At the PBEsol level, double perovskite Ba2ZnMoO6 (at 16 GPa) shows a lowest optical phonon at the zone centre (negative if imaginary) of 124.1 cm⁻¹, a mean electronic relative permittivity of 5.533, a long-wavelength refractive index (mean over directions) of 2.352 and a birefringence (extraordinary less ordinary index) of 0.000.
According to PET-OMat-S (machine-learned potential), Ca2 H1 P1 (P3m1, no. 156) has a lowest optical phonon at the zone centre (negative if imaginary) of 145.1 cm⁻¹.
According to SevenNet-0 (machine-learned potential), Ta3Mo3N4 (P4mm) has a lowest optical phonon at the zone centre (negative if imaginary) of 32.67 cm⁻¹.
At the SevenNet-0 (machine-learned potential) level, KScTi2O6 (Pmm2) shows a lowest optical phonon at the zone centre (negative if imaginary) of -87.21 cm⁻¹.
At the PET-OMat-S (machine-learned potential) level, Co1 Li6 Sb2 (P-62m, no. 189) shows a lowest optical phonon at the zone centre (negative if imaginary) of 12.07 cm⁻¹.
At the PBEsol level, Ga (Cmce) (-0.5% biaxial strain in the (100) plane) (remark: doubtful: the k-mesh, or the interpolation on it, may be too coarse) shows a lowest optical phonon at the zone centre (negative if imaginary) of 65.65 cm⁻¹.
According to PBEsol+D3, monoclinic InSe (C2/m) (at 0.5 GPa) (remark: doubtful: this method may have relaxed the cell to another structure than the given one) has a lowest optical phonon at the zone centre (negative if imaginary) of 23.47 cm⁻¹.
According to PET-OMat-S (machine-learned potential), Hf1 O4 V1 (I-4m2, no. 119) has a lowest optical phonon at the zone centre (negative if imaginary) of -134.3 cm⁻¹.
According to PBE, BN (F-43m) (-2% biaxial strain in the (001) plane) has a lowest optical phonon at the zone centre (negative if imaginary) of 1057 cm⁻¹, a mean electronic relative permittivity of 4.588, a long-wavelength refractive index (mean over directions) of 2.142 and a birefringence (extraordinary less ordinary index) of 0.033. Experimentally, unstrained BN (cubic (zincblende), F-43m) has a refractive index of 2.117 (at 589 nm, 300 K). Experimentally, unstrained BN (hexagonal layered (hBN), P63/mmc) has a size of the birefringence of 0.9 (single crystal, at 250 nm, optically negative, imaging spectroscopic ellipsometry). Experimentally, unstrained BN (zincblende, F-43m) has an electronic permittivity of 4.46 (300 K).
At the SevenNet-0+D3(BJ) (machine-learned potential) level, Bi2 F8 K1 Rb1 (P2/m, no. 10) shows a lowest optical phonon at the zone centre (negative if imaginary) of 28.54 cm⁻¹.
At the PET-MAD-S 1.6 (machine-learned potential) level, Al1 Li2 Rh1 (F-43m, no. 216) shows a lowest optical phonon at the zone centre (negative if imaginary) of 230.2 cm⁻¹.
At the PBE level, cubic zirconium(IV) oxide (at 8 GPa) shows a lowest optical phonon at the zone centre (negative if imaginary) of 252.2 cm⁻¹.
According to MACE-MPA-0 (machine-learned potential), Ba2 O6 Sc1 Ta1 (Amm2, no. 38) has a lowest optical phonon at the zone centre (negative if imaginary) of 84.52 cm⁻¹.
At the PET-MAD-S 1.6 (machine-learned potential) level, alpha-Ti (P63/mmc) (+2.4% biaxial strain in the (0001) plane, other dimensions held) shows a lowest optical phonon at the zone centre (negative if imaginary) of 118.3 cm⁻¹.
At the PET-OMat-S (machine-learned potential) level, Co1 Fe1 O3 (R-3, no. 148) shows a lowest optical phonon at the zone centre (negative if imaginary) of 189.2 cm⁻¹.
At the SevenNet-l3i5 (machine-learned potential) level, Ge2 O6 Ti1 (C2, no. 5) shows a lowest optical phonon at the zone centre (negative if imaginary) of 69.97 cm⁻¹.
According to PET-MAD-S 1.6 (machine-learned potential), Cd4BeTe5 (R3m) has a lowest optical phonon at the zone centre (negative if imaginary) of 18.65 cm⁻¹.
According to MACE-MPA-0+D3(BJ) (machine-learned potential), half-Heusler LuNiBi (F-43m) (-1.5% biaxial strain in the (001) plane, other dimensions held) has a lowest optical phonon at the zone centre (negative if imaginary) of 137.1 cm⁻¹.
According to PBE, Al2NP (P3m1) (-1.5% biaxial strain in the (10-10) plane) has a lowest optical phonon at the zone centre (negative if imaginary) of 142.7 cm⁻¹.
At the PET-MAD-S 1.6 (machine-learned potential) level, Al2 Ga1 In1 Sb4 (Pm, no. 6) shows a lowest optical phonon at the zone centre (negative if imaginary) of 34.57 cm⁻¹.
According to PET-OMat-S (machine-learned potential), hexagonal close-packed elemental cadmium (remark: doubtful: it relaxed to a cell whose proportions differ from the given one's by over 8%) has a lowest optical phonon at the zone centre (negative if imaginary) of 35.01 cm⁻¹.
At the PBE level, GaAlO3 (R3c) shows a lowest optical phonon at the zone centre (negative if imaginary) of 180.8 cm⁻¹.
According to PBE, thortveitite-type indium pyrosilicate has a lowest optical phonon at the zone centre (negative if imaginary) of 101.9 cm⁻¹.
At the PET-OMat-S (machine-learned potential) level, B20 ruthenium monosilicide (+3% uniaxial strain along [111]) shows a lowest optical phonon at the zone centre (negative if imaginary) of 133.4 cm⁻¹.